| Formula | Space group | Case | Functional | Remark | Result | experiment |
|---|---|---|---|---|---|---|
| anti-ThCr2Si2-type Gd2BiO2 | - | (001) biaxial strain, ε = +2% | PBEsol | - | a 3.948 angstrom; c-axis lattice parameter 13.30 angstrom; D_calc 8.898 g/cm3; average distance from each atom to its closest neighbor 2.521 angstrom; minimum first-shell distance around Gd 2.258 angstrom; distance from gadolinium to the furthest atom in its first coordination sphere 2.258 angstrom | unstrained Gd2BiO2 (I4/mmm): a = 3.918 Å (powder) |
| orthorhombic AgSb | Amm2, #38 | - | r²SCAN+SOC | - | near-Fermi-level density of states (DOS, window half-width ≈ 0.2 eV) 0.461 states/eV per atom | - |
| TiCu2Ir | Pmm2 | - | PBEsol | without LO-TO splitting | highest phonon wavenumber at q = 0 (without LO–TO splitting) 291 1/cm | - |
| hexagonal MgB2 | - | - | r2SCAN | - | calculated band gap E_g 0.00 eV | band gap = 0 eV (a metal, no gap) |
| rhombohedral GdTlS2 | R-3m, #166 | - | HSE06 | - | max. atomic spin moment m_s 7.019 μB | - |
| vacancy-ordered double perovskite Cs2TeCl6 | Fm-3m, #225 | - | PET-OMAD-S (machine-learned potential) | - | volume 31.6 A^3/atom | volume = 31.65 Å³/atom (diffraction) |
| Sr4SnTe5 | I4/mmm | -1.5% uniaxial strain along [001] | GW (G0W0@PBE) | - | calculated lowest direct bandgap 1.230 eV | - |
| monoclinic Cu2Te2S | C2/m, #12 | (001) biaxial strain, ε = -3% | SOGGA | - | volume 21.2 A^3/atom | - |
| ZrTe | P-6m2 | +1.5% uniaxial strain along [11-20] | N12-SX | - | near-Fermi-level density of states (DOS, window half-width ≈ 0.2 eV) 0.079 states/eV per atom; energy difference ΔE with respect to the unstrained lattice 1.712 meV per atom; uniaxial stress σ (positive in tension) 1.466 GPa | - |
| orthorhombic Ca2Au3Ga | Pmm2, #25 | - | HSE06 | - | calculated band gap E_g 0.00 eV | - |
| monoclinic BiNbO4 | C2/c, #15 | (001) biaxial strain, ε = -2% | HSE06 | - | calculated band gap E_g 3.72 eV | unstrained BiNbO4 (phase not stated): band gap = 2.6 eV |
| TaRh2 | P21/m | - | PBEsol | - | volume 14.8 A^3/atom | - |
| hcp Ba | P63/mmc | started as hcp | PBEsol | - | near-Fermi-level density of states (DOS, window half-width ≈ 0.2 eV) 1.549 states/eV per atom; Voigt–Reuss–Hill shear modulus 4.16 GPa; Hill-averaged Young's modulus 10.72 GPa; structural energy difference ΔE relative to the bcc phase 13.48 meV per atom | Ba (BCC, Im-3m): Young's modulus = 12.4 GPa (298 K); Ba (bcc, Im-3m): shear modulus = 4.9 GPa |
| Ir2Cd3 | P-3m1 | on the lattice of Ir2In3 | r2SCAN | - | calculated band gap E_g 0.00 eV | - |
| Cd2HgZn3S6 | P3m1 | -2% biaxial strain in the (10-10) plane | Stillinger-Weber (force field) | - | energy difference ΔE with respect to the unstrained lattice 8.306 meV per atom; mean in-plane stress σ_∥ (positive = tensile) -3.059 GPa | - |
| tetragonal Co2AlGe | P4/mmm, #123 | - | HSE12s | - | total magnetic moment per atom 0.54 μB per atom | - |
| orthorhombic Sr2SnO4 | Cmce, #64 | at 10 gigapascals | r²SCANh+SOC | - | volume 13.8 A^3/atom | - |
| orthorhombic CsNa2SbSe2S2 | Fmm2, #42 | - | r²SCAN+SOC | - | electron effective mass m* 0.95 m_0 | - |
| orthorhombic Cu5Ag3 | Amm2, #38 | - | r2SCAN | - | volume 13.7 A^3/atom | - |
| WRh2Al | P4/mmm | - | HSE06 | - | heat of formation -0.77 eV/atom | - |
| rhombohedral SrGaB2O6 | R-3, #148 | (0001) biaxial strain, ε = -1% | HSE06 | - | near-Fermi-level density of states (DOS, window half-width ≈ 0.2 eV) 0.536 states/eV per atom; energy difference ΔE with respect to the unstrained lattice 1.384 meV per atom; mean in-plane stress σ_∥ (positive = tensile) -2.130 GPa | - |
| monoclinic Li3H3I2ClBr3 | Cm, #8 | - | r2SCAN | - | electron effective mass m* 0.51 m_0 | - |
| tetragonal ZrNb2Mo | P4/mmm, #123 | - | PET-OMat-S (machine-learned potential) | - | C44 24.46 GPa; Poisson's ratio from the Hill-averaged bulk and shear moduli 0.384; aggregate compressional wave velocity V_P 4.775 km s⁻¹; shear sound speed (polycrystalline) 2.073 km s⁻¹; Debye temperature from elastic constants 262.3 K | - |
| trigonal V6Sn2O | P-3m1, #164 | - | LDA | doubtful: it includes the strain energy of another functional's geometry | heat of formation -0.60 eV/atom | - |